rhombohedral SnSi₄Ge₅ (R3m, rhombohedral), uniaxial strain ε = -0.8% along [0001]; GFN1-xTB (tight binding); mean atomic volume: 23.9 Å³ per atom
Heusler MoCo₂Ge; PBE (remark: doubtful); mean atomic volume: 12.9 Å³ per atom
orthorhombic FeCo₂Sn₃ (Cmmm, orthorhombic), uniaxial strain ε = +1% along [100]; PBE; net magnetization: 0.30 Bohr magnetons per atom
trigonal BaAlSiH (P3m1, trigonal), (0001) biaxial strain, ε = -0.5%; PBE; cell length a: 4.307 Å; length of lattice vector c: 5.232 Å; volumetric mass density: 3.821 g/cm^3; average nearest-neighbor distance ⟨dNN⟩: 2.146 Å; minimum first-shell coordination distance d_min of Si: 2.521 Å; longest Si–neighbour distance in the first coordination sphere: 2.521 Å; vs experiment: unstrained BaAlSiH (P3m1): a = 4.309 Å (powder)